## monoclinic Bi<sub>3</sub>I<sub>6</sub>Te<sub>2</sub>Tl(011) (space group #5)
r2SCAN+rVV10 results
remark: perhaps lowered by a distortion
surface energy per unit area: 0.27 J m⁻²

## trigonal As<sub>2</sub>Te<sub>3</sub> (space group #164)
r2SCAN+rVV10 results
volume per atom: 28.6 A^3/atom
experiment: As2Te3 (C2/m): volume = 28.45 Å³/atom (diffraction)

## Lu4Ti3O12 (space group P-1)
r²SCAN results
modulus of elasticity in shear: 92.6 GPa
Young's modulus E: 239 GPa

## tetragonal Al<sub>2</sub>BaGe<sub>2</sub> (space group #139)
anisotropic Eliashberg theory in r2SCAN results
anisotropic Migdal–Eliashberg critical temperature T<sub>c</sub> calculated with r²SCAN: 0.0 K

## orthorhombic Ag<sub>2</sub>LiSb (space group #59)
r²SCAN results
root-mean-square band velocity at E<sub>F</sub>: 6.50 10⁵ m/s
a-axis plasma energy ħω_p: 1.82 eV
plasma frequency ω<sub>p</sub> along b: 1.68 eV
plasma frequency along the c axis: 1.97 eV

## tetragonal K<sub>2</sub>MgTe<sub>4</sub> (space group #122)
r2SCAN+rVV10 results
net spin moment: 0.00 μ_B/atom

## hexagonal NNd (space group #186)
r2SCAN, for one domain at 0 K results
abs(d<sub>33</sub>): 62.3 pC/N

## tetragonal Al<sub>5</sub>MgSc<sub>2</sub>(112) (space group #123)
r2SCAN+rVV10 results
surface energy per unit area: 1.53 J m⁻²

## orthorhombic RhSn (space group #62)
the bands' velocities (r2SCAN, with PBEsol's spin-orbit correction) results
intraband plasma energy at the r2SCAN level: 5.15 eV

## monoclinic BaCCaN<sub>2</sub>O<sub>3</sub>Si (space group #9)
r²SCAN results
net spin moment: 0.00 μ_B/atom

## tetragonal CCoY (space group #131)
r²SCAN results
modulus of elasticity in shear: 68 GPa
Young's modulus E: 175 GPa

## tetragonal IrPd<sub>2</sub>Th (space group #123)
PBEsol results
volume per atom: 17.7 A^3/atom

## orthorhombic LuTe<sub>3</sub> (space group #63)
r²SCAN results
calculated band gap E<sub>g</sub>: 0.00 eV

## monoclinic As<sub>3</sub>O<sub>6</sub>Sb (space group #4)
Boltzmann equation in r2SCAN+rVV10 results
remark: relaxed again to a b axis 8% shorter than its try's
r2SCAN BTE coherent share of κ<sub>lat</sub> at room temperature: 16.44 %
mean fractional phonon linewidth at room temperature from r²SCAN Boltzmann transport calculations: 3.84 %

## CsNb3O8 (space group Cmcm)
HSE06 results
calculated smallest direct gap: 4.40 eV
calculated E<sub>g</sub> (with SOC): 4.13 eV
density ρ: 4.55 g cm⁻³
energy above the convex hull of competing phases: -20 meV per atom

## delafossite CoO<sub>2</sub>Pd (space group #166)
r²SCAN results
net spin moment: 0.00 μ_B/atom

## tetragonal PS<sub>4</sub>Sc<sub>5</sub>(001) (space group #87)
r²SCAN results
surface energy per unit area: 0.69 J m⁻²

## tetragonal AsLi<sub>2</sub>Rh<sub>3</sub> (space group #129)
r²SCAN results
room-temperature resistivity: 7.9 μΩ·cm

## Mg2SnN (space group P63/mmc)
G₀W₀@r2SCAN results
G0W0 electron lifetime at 2 eV: 7.1 fs
G0W0 electron inelastic mean free path at 2 eV: 11.4 nm
G0W0 electron inelastic mean free path at 5 eV: 2.2 nm
G0W0 hole lifetime at 2 eV: 4.9 fs
hole IMFP at 2 eV (G0W0): 2.7 nm

## BHS (space group P63mc)
HSE06+D3 results
E<sub>form</sub>: -0.39 eV atom⁻¹

## TlBa3N3 (space group P63/m)
r²SCAN results
density ρ: 6.41 g cm⁻³
energy above the convex hull of competing phases: 300 meV per atom
cohesive energy (E<sub>coh</sub>): 3.55 eV atom⁻¹

## FeBe3B2 (space group Imm2)
r²SCAN results
net spin moment: 0.00 μ_B/atom

## tetragonal AsMgNU (space group #129)
r²SCAN results
volume per atom: 18.6 A^3/atom

## monoclinic CaDyN<sub>2</sub>NbO<sub>4</sub>Ti (space group #7)
MS2 results
remark: 4f levels left out
calculated band gap E<sub>g</sub>: 1.74 eV